Calculated properties

r²SCAN+D4 gives Bi2PtTe2Se3 in P-3m1 an atomic volume of 28.2 Å^3/atom. r²SCAN+rVV10 predicts that Cl6Na2Th in P-31m has an atomic volume of 27.3 Å^3/atom. In the lab, TiO(SO4) (Pnma) shows a volume of 12.95 Å³/atom (298 K, diffraction). r²SCAN+D4 predicts that TiO(SO4) in P4/n has an atomic volume of 11.1 Å^3/atom. r²SCAN+rVV10 predicts that CsGe3Pt4 in P4/mmm has an atomic volume of 21.4 Å^3/atom. DFT-PBEsol gives CInTi2 in P63/mmc an atomic volume of 14.7 Å^3/atom. DFT-PBEsol gives YZr2 in P6/mmm an atomic volume of 24.5 Å^3/atom. r²SCAN+rVV10 predicts that HgI3Rb in Ama2 has an atomic volume of 45.3 Å^3/atom. r²SCAN+rVV10 gives NaP2SbSe6 in P21/c an atomic volume of 25.2 Å^3/atom. DFT-r2SCAN predicts that O6SrTe2 in Ima2 has an atomic volume of 17.4 Å^3/atom. r²SCAN+rVV10 predicts that K2Na3IO6 in C2/m has an atomic volume of 13.8 Å^3/atom. DFT-HSE06 predicts that In3LaO6 in R-3 has an atomic volume of 15.4 Å^3/atom. DFT-r2SCAN predicts that AuPdW in Pnma has an atomic volume of 15.6 Å^3/atom.